First-principles data

HSEsol run on Na2Li2InVO6 (space group Cm) finished: theoretical band-gap energy = 4.0 eV
r2SCAN run on Cd2P3I (space group C2/c), (001) surface, 7.4 Å film (remark: doubtful: a missing or small moment may come from starting with too little spin, or none) finished: theoretical min. direct gap = 0.357 eV; vs measured: bulk Cd2P3I (Cc): band gap = 1.83 eV